tetragonal CuZr (space group P4/nmm)
functional: MACE-MPA-0 (machine-learned potential)
volume: 17.6 Å³ per atom

RhGe (space group Pm-3m)
functional: PBE
volume: 14.6 Å³ per atom
lab value: RhGe (Pnma): volume = 15.01 Å³/atom (diffraction)

fluorite-type In₂Pt
functional: LDA
volume: 20.9 Å³ per atom
lab value: volume = 21.48 Å³/atom (diffraction)

tetragonal BST50 (space group P4/mmm), under uniaxial strain of +0.8% in the [001] direction
functional: AM05
volume: 12.3 Å³ per atom

monoclinic MoTaSe₄ (space group P2/m), at p = 1 GPa
functional: rev-vdW-DF2
volume: 20.6 Å³ per atom

tetragonal Sn₂SeTe (space group P4/mmm)
functional: PET-OMat-S (machine-learned potential)
volume: 30.4 Å³ per atom

monoclinic ZrHf₃N₄ (space group C2/m), (010) biaxial strain, ε = -3%
functional: PBE
volume: 11.3 Å³ per atom

orthorhombic silver sulfide (space group Cmcm), under uniaxial strain of +3% in the [100] direction
functional: MACE-MPA-0+D3(BJ) (machine-learned potential)
remark: doubtful: it relaxed to a cell whose proportions differ from the given one's by over 8%
volume: 19.1 Å³ per atom
lab value: unstrained Ag2S (P21/c): volume = 18.95 Å³/atom (diffraction)

ZrNbN2 (space group P4/mmm), -1.5% biaxial strain in the (001) plane
functional: revPBE
volume: 11.3 Å³ per atom

monoclinic PdIrGeSi (space group Pm)
functional: LDA
volume: 14.7 Å³ per atom

trigonal MgCdO₂ (space group P3m1)
functional: PBE
volume: 14.5 Å³ per atom

trigonal PtVCSn (space group P3m1), at p = 12 GPa
functional: PET-OMat-S (machine-learned potential)
volume: 15.6 Å³ per atom

Au3TaS2Te2 (space group Cmm2), -2.4% biaxial strain in the (010) plane
functional: MACE-MPA-0 (machine-learned potential)
volume: 27.6 Å³ per atom

trigonal MoNbS₂Se₂ (space group P3m1)
functional: GFN1-xTB (tight binding)
volume: 17.9 Å³ per atom

cubic Zn₄Te₃S (space group P4̄3m), (001) biaxial strain, ε = -0.8%
functional: Stillinger-Weber (force field)
volume: 25.9 Å³ per atom

Cd2SnGeO6 (space group R3), +1% biaxial strain in the (0001) plane
functional: PET-MAD-S 1.6 (machine-learned potential)
volume: 11.4 Å³ per atom